Formula & Symmetry & Case & Functional & Remark & Result \\
\hline
Ti$_{6}$Nb$_{4}$Al$_{3}$Sn$_{3}$ & P$\bar{6}$2m, No. 189 & - & r2SCAN & - & ΔH$_{f}$ -0.28 eV per atom \\
Pd$_{3}$Ag overlayer on Ir(111) & - & - & VASP (RPBE) & - & d-band centre (ε$_{d}$) -2.02 eV; lowest ΔE for place exchange with the second layer 1.10 eV; OH adsorption energy relative to the scaling line 0.03 eV; oxygen reduction reaction (ORR) overpotential 0.758 V; overpotential η of hydrogen evolution 0.06 V \\
Y$_{3}$Ni$_{2}$Si$_{3}$ & Cmcm, No. 63 & - & r2SCAN & - & calculated energy gap 0.00 eV \\
Rh3Si2Te4 & Pbca & - & r2SCAN+rVV10 & - & calculated energy gap 0.00 eV \\
CuPtSbS2 & Cmc21 & (010) surface & r2SCAN & - & surface energy γ 0.47 J/m² \\
PbSnF$_{6}$ & R$\bar{3}$, No. 148 & - & HSE06 & - & calculated energy gap 6.71 eV \\
YSnF$_{7}$ & P2$_{1}$/c, No. 14 & - & HSE06 & - & calculated lowest direct bandgap 7.67 eV; calculated band gap including spin-orbit coupling 7.67 eV \\
Sr$_{3}$H$_{2}$(BH$_{4}$)$_{2}$F$_{2}$ & P2$_{1}$/c, No. 14 & - & a calculation of Ce³⁺'s light (PBEsol ΔSCF and a learned potential's force constants) & - & Ce³⁺ emission bandwidth at 300 K (each of the two bands) 386 meV \\
SrIrO$_{3}$/AO-terminated BaZrO$_{3}$ heterostructure at a strain of −2% & - & - & PBEsol & - & interface separation work (W$_{sep}$) 3.40 J/m² \\
LiBiOCl2 & P4/nmm & (001) surface, another cut & r2SCAN+rVV10 & - & surface energy γ 0.87 J/m² \\
SrLaCu$_{2}$O$_{6}$ & R32, No. 155 & - & r2SCAN & - & ΔH$_{f}$ -1.92 eV per atom \\
Ba$_{2}$YPaO$_{6}$ & P2$_{1}$/c, No. 14 & - & r2SCAN & - & D$_{calc}$ 6.85 g/cm³; E$_{coh}$ 6.81 eV per atom \\
YMgPb & I4/mmm, No. 139 & (112) surface & PBE & - & surface energy γ 0.77 J/m² \\
beryllium-doped GaSb with a dopant concentration of 10^20.1 cm⁻³, grown at 700 °C and anion share 0.83 & - & - & HSE (33% exact exchange) defect energies in mass action & - & log10 of the free hole concentration p in cm⁻³ 20.10; base-10 logarithm of the equilibrium solubility in cm⁻³ 20.23; thermodynamic supersaturation -0.0738 eV \\
B6As & R-3m & - & HSE06+D3 & - & net magnetic moment μ 0.00 μ_B/atom \\
ThIrGe2 & Cmcm & (110) surface & PET-MAD & - & adsorption energy of intact CH$_{4}$ from a machine-learned potential, with geometries optimized by the same potential -0.60 eV \\
cubic K2SiH6 & Fm-3m & - & HSE06 & - & calculated lowest direct bandgap 3.57 eV \\
Mo$_{2}$BC (molybdenum borocarbide) & Cmcm, No. 63 & compare: mixture & BEEF-vdW against the same mixture & - & BEEF-vdW decomposition energy ΔE$_{d}$ (compound minus competing-phase mixture) 50 meV per atom \\
NaSb(BO$_{3}$)$_{2}$ & R$\bar{3}$, No. 148 & - & r2SCAN & - & D$_{calc}$ 4.09 g/cm³; energy relative to the most stable decomposition products -35 meV per atom; E$_{coh}$ 5.48 eV per atom \\
Ra$_{2}$Rh$_{5}$B$_{4}$ & Fmmm, No. 69 & - & r2SCAN & - & ΔH$_{f}$ -0.41 eV per atom \\
Cu–0.07% In with a grain size of 120 nm and Σ5(310) grain boundaries & - & - & PBE & - & activation energy for host-metal diffusion in the solute-covered grain boundary 1.08 eV; segregation energy E$_{seg}$ -0.940 eV \\
Co2P-type MnFeP & - & - & r2SCAN & - & ΔH$_{f}$ -0.50 eV per atom \\
ThRh$_{2}$P$_{2}$ & P4/nmm, No. 129 & - & PBEsol & - & volume 16.3 Å^3/atom \\
Ag$_{2}$ZnCl$_{4}$ & Fddd, No. 70 & - & HSE06 & - & calculated lowest direct bandgap 3.67 eV \\
RuAl with 2.8% Re substituted for Ru & - & - & PBE & - & APB energy on the glide plane 646 mJ/m²; anti-phase boundary (APB) energy on the cross-slip plane 886 mJ/m²; relative lattice constant change Δa/a due to the solute 0.119 %; energy of site exchange -0.16 eV \\
Tl displaced from its lattice site in InSb at −1% strain & - & - & PBEsol Born-Oppenheimer dynamics & - & threshold displacement energy 5.60 eV \\
Cs2AgInCl6 double perovskite & Fm-3m & (331) surface & r2SCAN+rVV10 & - & surface energy γ 0.36 J/m² \\
Be-ZIF (2-Br, 4-H, 5-H) & - & - & our DFT code (PBE-D3) & - & RI 1.462; low-frequency dielectric constant 2.33; largest included sphere D$_{i}$ 8.79 Å \\
SiC (polytype 4H, dopant Al, dopant concentration 10^17/cm³, growth temp. 1500 °C, anion share 1) & - & - & VASP (PBEsol with hybrid band edges) & an upper limit & log₁₀(compensating charge density/cm⁻³) 12 \\
Ba$_{3}$MgSe$_{2}$S$_{3}$ & P6$_{3}$/mcm, No. 193 & (21$\bar{3}$0) surface & r2SCAN+rVV10 & - & E$_{vac}$ − E$_{F}$ 2.77 eV \\
HfSi2PoO8 & I-4m2 & gap: HSE06, wavelength: 589, thickness: 500 & an independent-particle absorption spectrum (r2SCAN, shifted to HSE06's gap) & - & constringence 37.8 \\
LaIrIn & P$\bar{6}$2m, No. 189 & (11$\bar{2}$1) surface & PET-MAD & - & adsorption energy of intact N$_{2}$ from a machine-learned potential, with geometries optimized by the same potential -0.49 eV \\